Ag3Al4 in I4/mmm, Au substituting for Ag (next to 12 Ag), 1 in 15
functional: MACE-MPA-0 (machine-learned potential)
substitution energy: -0.1 eV

Sb2Se3 in Pnma, two-dimensional (2D) nanosheet, layer count 2
functional: r2SCAN+D4
ionization potential: 5.1 eV
lab value: Sb2Se3 (orthorhombic, Pbnm setting, Pnma): ionisation energy 5.13 eV ((100) face, XPS valence band edge and secondary electron cut-off)

SnSeO4 in Pnma
functional: BLYP
remark: doubtful: it includes the strain energy of another functional's geometry
formation energy: -0.5 eV per atom

Nb2MoSi6 (0 0 1) in C222, film 13.1 angstroms in thickness
functional: GGA-PBEsol
density of states within about 0.2 eV of the Fermi level: 0.586 states/eV per atom

Hf2VS4Se2 in Cm
functional: PBE+D3(BJ)
volume: 21 Å³ per atom

TiSi2O6 in C2, Ga-on-Ti substitution, sublattice concentration 1/4
functional: MACE-MPA-0 (machine-learned potential)
substitution energy: 5.2 eV

ordered GaTe0.25Se0.75 in P2/m
functional: SevenNet-0+D3(BJ) (machine-learned potential)
volume: 26 Å³ per atom

Li3Mg2 (1 0 0) in C2/m, film 14.4 angstroms in thickness
functional: GGA-PBE
calculated band gap: 0.0 eV